Simulation summary

1. ordered Sc0.5In0.5N in No. 12, [001] axis strained uniaxially by +2.4%: DD-RSH-CAM computed E_g 2.44 eV
2. AlLu2CaO in No. 123: DFT-PBEsol (remark: without LO-TO splitting) highest Γ-point phonon frequency 440 cm^-1
3. ordered Ag2GeTe2.5S0.5 in No. 8: MACE-MPA-0 (machine-learned potential) average volume per atom 30.7 A^3/atom
4. In4ScLa in No. 191: SOGGA11 (remark: doubtful) N(E) within ~0.2 eV of E_F 0.445 states/eV per atom
5. La2Co4Bi3As in Amm2: DFT-r2SCAN computed E_g 0.00 eV
6. PtHgCl6 in No. 12: DFT-r2SCAN (remark: doubtful: it includes the strain energy of another functional's geometry) formation enthalpy -0.62 eV/atom
7. Co3HfB in No. 221: DFT-HSE06 average volume per atom 11.0 A^3/atom
8. InAg2Au in No. 139: DFT-HSE06 average volume per atom 18.5 A^3/atom
9. tungstenite (WS2) in No. 194, [11-20] axis strained uniaxially by +1.5%: PET-OMat-S+D3(BJ) (machine-learned potential) average volume per atom 17.8 A^3/atom; vs measured: unstrained WS2 (P63/mmc): volume = 17.68 Å³/atom (diffraction)
10. TiMo3C4 in No. 65: optB86b-vdW formation enthalpy -0.25 eV/atom
11. BiIn2Ni4Ti4Sb in No. 82, biaxially strained by -0.5% in the (001) plane: GW (G0W0 from r2SCAN) computed smallest valence-to-conduction band gap at the same k-point 0.772 eV
12. AlB3SbAs3 in Pm: DFT-r2SCAN direction-averaged hole mass m_h (harmonic mean) 0.271 m_0